First-principles data

PBEsol predicts that ordered Ba$_{0.5}$Sr$_{0.5}$Si$_{2}$ (P2/m) (-0.75% biaxial strain in the (010) plane) has a near-Fermi-level density of states (DOS, window half-width ≈ 0.2 eV) of 0.288 states/eV per atom, a strain-induced change in total energy of 1.002 meV per atom and an average in-plane stress (σ$_{xx}$ + σ$_{yy}$)/2 (tensile > 0) of -0.862 GPa.
r²SCAN predicts that ordered Ta$_{0.5}$Nb$_{2.5}$Mo$_{3}$Al$_{2}$ (C2) (+2.4% biaxial strain in the (001) plane) (remark: doubtful) has a near-Fermi-level density of states (DOS, window half-width ≈ 0.4 eV) of 0.812 states/eV per atom.
LDA predicts that GaGeSiO$_{6}$ (P2) (-0.75% biaxial strain in the (010) plane) has a cell length a of 5.200 angstrom, a lattice parameter b of 5.989 angstrom, a lattice constant c of 5.247 angstrom, a crystal density of 3.076 g/cm^3, a mean NN distance of 1.664 angstrom and a shortest Si–neighbor distance in the first coordination shell of 1.602 angstrom.
PBE gives MnCoPtNi (Pmmm) a cell length a of 3.686 angstrom, a lattice parameter b of 3.692 angstrom, a lattice constant c of 3.719 angstrom, a crystal density of 12.06 g/cm^3 and a mean NN distance of 2.609 angstrom.
PBEsol predicts that SnSeN$_{2}$S (I$\bar{4}$m2) has a volume per atom of 15.4 A^3/atom.
PBEsol gives Hf$_{3}$Si$_{3}$N$_{8}$ (C2) a theoretical energy gap of 1.73 eV.
In experiments on Si0.5Ge0.5 (alloy, amorphous), the optical gap is 1.45 eV (film, hydrogenated a-Si,Ge:H, about 50 at.% Ge, glow discharge, Tauc plot). optB88-vdW predicts that zinc-blende SiGe (F-43m) has a theoretical energy gap of 0.67 eV.
PET-MAD-S 1.6 (machine-learned potential) gives tantalum niobium nitride (Ta$_{5}$NbN$_{6}$) (Cm) (+2% uniaxial strain along [100]) a volume per atom of 11.6 A^3/atom.
WC gives strontium magnesium niobium oxide (Sr$_{3}$MgNb$_{2}$O$_{9}$) (P$\bar{3}$m1) (+1% uniaxial strain along [11-20], other dimensions held) (remark: doubtful: it includes the strain energy of another functional's geometry) a strain-induced change in total energy of 3.784 meV per atom.
MACE-MPA-0+D3(BJ) (machine-learned potential) predicts that gallium scandium oxide (Ga$_{3}$ScO$_{6}$) (R$\bar{3}$) has a bulk modulus K of 195 GPa.
LDA gives CoIrGeSi (P2$_{1}$) (+1.5% uniaxial strain along [100]) (remark: doubtful) a near-Fermi-level density of states (DOS, window half-width ≈ 0.2 eV) of 0.273 states/eV per atom.
LDA predicts that a 2D sheet of BiSbS$_{3}$ (+1.5% uniaxial strain in its plane, at right angles to a shortest lattice vector) (remark: doubtful) has a conduction band minimum below the vacuum level of 5.36 eV.
PBE+D3 predicts that a 2D sheet of cadmium lead oxide (CdPbO$_{2}$) (+1% biaxial strain in its plane) (remark: doubtful) has a conduction band minimum below the vacuum level of 2.36 eV.
MACE-MPA-0+D3(BJ) (machine-learned potential) gives barium zirconium titanium oxide (Ba$_{3}$ZrTi$_{2}$O$_{9}$) (Amm2) a volume per atom of 14.0 A^3/atom.
r²SCAN gives Ge4SeTe3 (C2/m) a shortest Se–neighbor distance in the first coordination shell of 2.865 angstrom and a maximum distance from Se to its first-shell neighbors of 2.877 angstrom.
PBEsol predicts that ordered Sn$_{0.5}$Ge$_{0.5}$Te (R$\bar{3}$m) (+1% uniaxial strain along [11-20]) has a strain-induced change in total energy of 0.568 meV per atom and a uniaxial tensile stress (negative in compression) of 0.691 GPa.
PBEsol predicts that FeSrCO$_{2}$ (P4/mmm) (+1.5% uniaxial strain along [001]) has a near-Fermi-level density of states (DOS, window half-width ≈ 0.2 eV) of 0.373 states/eV per atom, an electron spin polarization in an energy window around E$_{F}$ of -7.07 % and a maximum local spin moment of 2.149 μ_B.
LDA gives Li$_{7}$Mg intermetallic (P$\bar{6}$m2) (+0.8% biaxial strain in the (0001) plane) (remark: doubtful: the k-mesh, or the interpolation on it, may be too coarse) a volume per atom of 19.1 A^3/atom.
rev-vdW-DF2 predicts that ordered PtS$_{1.4}$Se$_{0.6}$ (P3m1) (P3m1 order with 20% unlike pairs) has a volume per atom of 18.9 A^3/atom.
PBE+D2 gives Sb2Se2Te (R3m) (remark: doubtful: it includes the strain energy of another functional's geometry) a formation energy per atom of -0.23 eV per atom.
vdW-DF predicts that B8 BaO (-2.4% uniaxial strain along [1-100]) has a harmonic average of the effective mass of holes over crystal directions of 0.814 m0, a strain-induced change in total energy of 2.981 meV per atom and a uniaxial tensile stress (negative in compression) of -1.831 GPa.
PBEsol gives ordered Sn$_{0.5}$Ge$_{0.25}$Si$_{0.25}$O$_{2}$ (Cmm2) (-3.6% biaxial strain in the (010) plane) a theoretical E$_{g}$^dir of 2.148 eV.
PBE+U gives Ba3CaMn4O12 (R32) a cell length a of 5.598 angstrom and a lattice constant c of 27.28 angstrom.
r²SCAN predicts that Sr2MgWO6 (Fm-3m) (at 2 GPa) has a cell length a of 7.887 angstrom, a crystal density of 6.491 g/cm^3, a mean NN distance of 2.102 angstrom and an average distance from the Mg site to its 6 nearest neighbors of 2.027 angstrom.
Measurements on Co4N (Pm-3m) find an ordered moment of 1.43 μB (film, for Co, 300 K, XMCD). r²SCAN gives γ′-Co$_{4}$N (spins ferromagnetic) a near-Fermi-level density of states (DOS, window half-width ≈ 0.4 eV) of 0.872 states/eV per atom, an electron spin polarization in an energy window around E$_{F}$ of -77.87 % and a maximum local spin moment of 2.073 μ_B.
Measurements on SnO2 (P42/mnm) find a volume of 11.92 Å³/atom (diffraction). PBE+D3(BJ) gives tin oxide (SnO$_{2}$) (P$\bar{3}$m1) a volume per atom of 13.6 A^3/atom.
PET-OMAD-S (machine-learned potential) gives titanium vanadium germanide (TiVGe$_{4}$) (F222) a volume per atom of 14.9 A^3/atom.
optB88-vdW predicts that ordered Si$_{0.5}$Sn$_{0.5}$ (P6$_{3}$mc) has a ΔE relative to I$\bar{4}$m2 of -215.2 meV per atom.
PBEsol gives alpha-cristobalite SiO2 (P41212) (+1.5% biaxial strain in the (001) plane, other dimensions held) a strain-induced change in total energy of 0.727 meV per atom and an average in-plane stress (σ$_{xx}$ + σ$_{yy}$)/2 (tensile > 0) of 0.817 GPa.
rev-vdW-DF2 predicts that InBN$_{2}$ (C2/m) has a volume per atom of 11.2 A^3/atom.
PBE gives Ga$_{2}$ScBP$_{4}$ (Pm) a harmonic average of the effective mass of holes over crystal directions of 0.700 m0.
SevenNet-0 (machine-learned potential) predicts that NiRuGeSi (Pm) has a lowest Γ-point phonon frequency excluding acoustic modes (imaginary reported as negative) of 78.38 cm-1.